DFT results

Task: estimate the r²SCAN result for lithium tungstate in P2/c.
Answer: theoretical bandgap energy 3.8 eV
As measured, Li2WO4 (R-3) has an optical gap of 4.1 eV (direct-transition Tauc fit, Kubelka-Munk Tauc plot).

Q: What does HSE06 give for Li4P2S6 in P-31m?
A: The theoretical bandgap energy is 3.6 eV.
In the lab, Li4P2S6 (trigonal P321) shows a band gap of 3.74 eV (powder, diffuse reflectance spectroscopy).

Task: estimate the HSE06 result for LiSr2NF2 in Immm.
Answer: theoretical bandgap energy 2.0 eV

Q: What does HSE06 give for PbMgGeO4 in Pnma?
A: The theoretical bandgap energy is 4.1 eV.

Task: estimate the PBEsol result for PuPt4Ge12 in Im-3.
Answer: theoretical bandgap energy 0.0 eV

Q: What does HSE06 give for TlSe-type KInS2?
A: The theoretical bandgap energy is 3.3 eV.

Task: estimate the HSE06 result for Al3SiCN3 in Pmn21.
Answer: theoretical bandgap energy 4.6 eV

Task: estimate the r²SCAN result for LuNi5 in P6/mmm.
Answer: theoretical bandgap energy 0.0 eV

Task: estimate the DD-r2SCANH with spin-orbit coupling result for AgBiHgI6 in R3.
Answer: theoretical bandgap energy 2.1 eV

Task: estimate the r2SCAN+rVV10 result for Tl3Ag2BiTe4 in C2/m.
Answer: theoretical bandgap energy 0.7 eV

Q: What does HSE06 give for NaYS2 in R-3m?
A: The theoretical bandgap energy is 3.3 eV.
Experiment gives NaYS2 (R-3m) a band gap of 4.01 eV (doped, band edge in photoluminescence excitation).

Q: What does HSE06 give for ScGeS3 in C2/m?
A: The theoretical bandgap energy is 1.7 eV.

Q: What does HSE06 give for magnesium orthosilicate in I4/mmm?
A: The theoretical bandgap energy is 5.5 eV.
As measured, Mg2SiO4 (forsterite, olivine, Pnma) has a band gap of 8.8 eV (approximate).

Task: estimate the r²SCAN result for RbGeF3 in R3m.
Answer: theoretical bandgap energy 5.2 eV

Q: What does GW (G0W0@r2SCAN) give for NbOBr2 in C2 (start: r²SCAN)?
A: The theoretical bandgap energy is 2.1 eV.

Q: What does HSE06 give for AlTiO3 in R32?
A: The theoretical bandgap energy is 1.6 eV.